Calculated properties

- SnTiZr in P4/nmm: r2SCAN+SOC cell volume per atom 21 Å³ per atom
- W2Zr3 in Fmmm: PBEsol (remark: doubtful: it relaxed to a cell whose proportions differ from the given one's by over 8%) cell volume per atom 19 Å³ per atom
- Al3Cu2PtTi4 in Amm2: EAM (force field) cell volume per atom 16 Å³ per atom
- MgPb4SSe4 in I4: PBEsol cell volume per atom 27 Å³ per atom
- AuCu3Pd2Pt2 in Fmmm: EAM (force field) cell volume per atom 14 Å³ per atom
- Al3RuTa2 in P63/mmc: MACE-MPA-0 (machine-learned potential) cell volume per atom 16 Å³ per atom
- Br4LiY in P2/m: PET-MAD-S 1.6+D3(BJ) (machine-learned potential) cell volume per atom 29 Å³ per atom
- TiZrO in P3m1: HSE06 cell volume per atom 14 Å³ per atom
- Cl2LiO4Sb3 in Amm2: r²SCAN cell volume per atom 17 Å³ per atom
- GaNbPd in I4mm: PET-MAD-S 1.6 (machine-learned potential) cell volume per atom 16 Å³ per atom
- Hg3Pd4 in Immm: SevenNet-l3i5 (machine-learned potential) cell volume per atom 18 Å³ per atom
- barium zincate in Pna21: HSE06 cell volume per atom 17 Å³ per atom [measured: BaZnO2 (P3121): volume = 17.00 Å³/atom (diffraction)]
- KSbSr in P63/mmc: PET-OMat-S (machine-learned potential) cell volume per atom 36 Å³ per atom
- indium niobate in I41/a: MACE-MPA-0 (machine-learned potential) cell volume per atom 12 Å³ per atom [measured: InNbO4 (P2/c): volume = 11.96 Å³/atom (diffraction)]
- manganese disilicide in I4/mmm: PBEsol cell volume per atom 12 Å³ per atom
- Ti3Ni in P4/mmm: PET-OMat-S (machine-learned potential) cell volume per atom 15 Å³ per atom
- Ni2S2SeSn in C2/m: r²SCAN cell volume per atom 18 Å³ per atom
- Al2As2Ga5N5 in Cm: PET-MAD-S 1.6 (machine-learned potential) cell volume per atom 14 Å³ per atom
- β-gallium(II) sulfide in P63/mmc: PET-OMat-S+D3(BJ) (machine-learned potential) cell volume per atom 21 Å³ per atom [measured: volume = 21.57 Å³/atom (diffraction)]
- Br3HgRb in C2/m: HSE06 cell volume per atom 39 Å³ per atom
- Sc3Hf3Ti2N8 in R-3m: SevenNet-0 (machine-learned potential) cell volume per atom 11 Å³ per atom
- HfMoO5 in Pm: r²SCAN cell volume per atom 13 Å³ per atom
- Nb2NiS4 in P-1: PBEsol cell volume per atom 16 Å³ per atom
- Ag7HgSc2Y2 in P1: PBEsol cell volume per atom 20 Å³ per atom
- Cs3K2RbS6 in Imm2: r²SCAN cell volume per atom 39 Å³ per atom
- Bi2InPd6 in P-62m: MACE-MPA-0 (machine-learned potential) cell volume per atom 18 Å³ per atom
- ordered GeTe0.5Se0.5 in P4/mmm: r2SCAN+rVV10 cell volume per atom 24 Å³ per atom
- β-lead(II) oxide: r2SCAN+rVV10 cell volume per atom 19 Å³ per atom [measured: volume = 19.22 Å³/atom (diffraction)]
- Mo5Pt4 in I4/mmm: PET-OMAD-S (machine-learned potential) cell volume per atom 15 Å³ per atom
- Al3As2GaInP3 in Cm: HSE06 cell volume per atom 22 Å³ per atom
- HgS3SeZn3 in Amm2: PET-OMAD-S (machine-learned potential) cell volume per atom 21 Å³ per atom
- GeO6Ti2 in C2/c: PBEsol cell volume per atom 20 Å³ per atom